According to PBEsol, the (100) face of tetragonal Al2VTi (#139) (thickness t = 5.8 Å) has a work function of 4.3 eV.
At the r²SCAN level, P substituting for B in AlB2-type CrB2 (P6/mmm) (25% P) shows a length of lattice vector a of 3.112 Å, a c of 3.560 Å, a ⟨dNN⟩ (dopant site, 3-fold coordination) of 1.844 Å and a lattice volume change on a per-atom basis of 26.96 %.
At the r²SCAN level, an O dopant on a N site (O(N)) in orthorhombic Ga4NPAs2 (#25) (substituted fraction x = 1/4) shows an average DOS within approximately ±0.4 eV of the Fermi level of 0.086 states/eV per atom.
At the N12-SX level, a sheet of MgSb2F8 (C2/m) (1 layer) shows a calculated band gap of 6.5 eV.
At the HSE06 level, the (001) face of monoclinic TiK2Br4I2 (#12) (thickness t = 12.5 Å) shows an electron affinity χ of 4.3 eV.
According to HSE06, the (10-10) face of trigonal ZnPt2Ge2 (#164) (thickness t = 11.2 Å) (remark: doubtful: it includes the strain energy of another functional's geometry) has a surface energy σ of 1.2 J/m2.
According to SG4, the (11-20) face of rhombohedral Ga3ZnCo4 (#166) (thickness t = 10.0 Å) has an average DOS within approximately ±0.2 eV of the Fermi level of 0.813 states/eV per atom.
According to PBEsol, the (11-20) face of hexagonal Au2ScMgSi2 (#187) (thickness t = 6.3 Å) has a calculated band gap of 0.0 eV.
According to PBEsol, orthorhombic AgSrBa2 (#62) has a Debye temperature (elastic) of 116.7 K.
At the PET-OMat-S (machine-learned potential) level, orthorhombic Pt3Ta (#59) shows a mean atomic volume of 16 Å3/atom. In experiments on it, the volume is 15.39 Å³/atom (diffraction).
According to HSE06, rhombohedral Cu2Ag3 (#166) has an average DOS within approximately ±0.2 eV of the Fermi level of 0.227 states/eV per atom.
At the LDA level, orthorhombic AlIn5As3Sb3 (#38) (remark: doubtful: it includes the strain energy of another functional's geometry) shows an E_form of 0.0 eV per atom.
At the PBEsol level, hexagonal K3N (#193) shows an average DOS within approximately ±0.4 eV of the Fermi level of 0.835 states/eV per atom.
At the r²SCAN level, a Re dopant on a Mg site (Re(Mg)) in cubic MgO (#225) (substituted fraction x = 1/27) (remark: doubtful) shows a largest atomic spin magnetic moment of 0.613 μB.
At the r²SCAN level, an Y dopant on a Ru site (Y(Ru)) in tetragonal Sn2Ru (#140) (substituted fraction x = 1/8) shows a substitution energy of -0.4 eV.
At the HSE12s level, the (100) face of tetragonal RhZrMg (#129) (thickness t = 9.7 Å) shows an average DOS within approximately ±0.2 eV of the Fermi level of 0.474 states/eV per atom.
At the HSE06 level, the (100) face of monoclinic Sn2AuPd8 (#12) (thickness t = 13.3 Å) shows an average DOS within approximately ±0.2 eV of the Fermi level of 0.361 states/eV per atom.
According to PBEsol, triclinic VAg2BaSeS3 (#1) has an average DOS within approximately ±0.4 eV of the Fermi level of 0.323 states/eV per atom, a spin polarization P close to the Fermi level of 84.70 %, a largest atomic spin magnetic moment of 0.961 μB and a ΔH_mix relative to BaAg2VS4 (I222) and BaAg2VSe4 (I222) of 0.258 meV per atom.
At the r²SCAN level, a P dopant on a Se site (P(Se)) in monoclinic CaCs2Se2 (#15) (substituted fraction x = 1/12) (remark: doubtful: two programs disagree under PBEsol) shows a largest atomic spin magnetic moment of 0.597 μB.
According to PBEsol, a Li dopant on a Mg site (Li(Mg)) (12-fold site) in monoclinic Ag4YMg8 (#12) (substituted fraction x = 1/16) has an average DOS within approximately ±0.4 eV of the Fermi level of 0.500 states/eV per atom.
According to r2SCAN+D3(BJ), Si substituting for P (next to 2 Al and 2 B) in GaAl3B2P6 (C2) (1 in 18) has a substitution energy of 1.9 eV.
At the BEEF-vdW level, Se substituting for Te in La2NTe (Cccm) (1 in 8) shows an average DOS within approximately ±0.4 eV of the Fermi level of 0.548 states/eV per atom.
According to HISS, a neutral Sb-on-As antisite (site 5 of 5) in InAl5As5Sb (Cm) (36-atom cell) has a calculated largest eigenvalue gap in the neighborhood of the Fermi level of 1.947 eV and a calculated HOMO-LUMO energy gap ΔEHL of 1.947 eV.
At the PBEsol level, the (110) face of tetragonal AgAuMn (#107) (thickness t = 9.4 Å) shows an average DOS within approximately ±0.2 eV of the Fermi level of 0.521 states/eV per atom, a spin polarization P close to the Fermi level of -37.30 % and a largest atomic spin magnetic moment of 4.067 μB.
At the r²SCAN level, hexagonal ordered Sr0.5Ca0.5Cu2Al3 (#191) shows a calculated band gap of 0.0 eV.
At the HSE06 level, a Sn dopant on an Al site (Sn(Al)) (site 1 of 2) in triclinic Al3Ba2 (#2) (substituted fraction x = 1/18) shows an average DOS within approximately ±0.4 eV of the Fermi level of 0.472 states/eV per atom.
At the WC level, a neutral Ba monovacancy (V(Ba)) in hexagonal PdBaP (#187) (supercell size: 24 atoms, reference: pure elements) (remark: doubtful: it includes the strain energy of another functional's geometry) shows a formation enthalpy of 4.8 eV.
According to rMS-RPBEl, a neutral Sn monovacancy (V(Sn)) (site 1 of 5) in orthorhombic ZnSn7O8 (#38) (supercell size: 32 atoms, reference: pure elements) (remark: doubtful: it includes the strain energy of another functional's geometry) has a formation enthalpy of 1.6 eV.
At the PBEsol level, a (100)-oriented film of FeBaSi3 (≈8-Å-thick layer, indices in the ordered crystal's lattice basis) shows a total magnetic moment per atom of 0.2 μB/atom.
At the PBEsol level, a Sb dopant on a Ge site (Sb(Ge)) in monoclinic In2Na2GeSe6 (#9) (substituted fraction x = 1/4) shows a length of lattice vector a of 12.78 Å, a lattice parameter b of 8.167 Å, a c of 12.83 Å, a ⟨dNN⟩ (dopant site, 4-fold coordination) of 2.606 Å and a lattice volume change on a per-atom basis of 0.795 %.
According to MACE-MPA-0 (machine-learned potential), trigonal Co2CdF6 (#162) (remark: without LO-TO splitting) has a highest Γ-point phonon frequency of 438 cm-1.
According to r²SCAN, a neutral La vacancy (6-fold site) in La5GaAl2 (I4/mcm) (32-atom cell) has a mean outward NN displacement Δr around the defect of -0.011 Å and a maximum atomic displacement in the host lattice of 0.666 Å.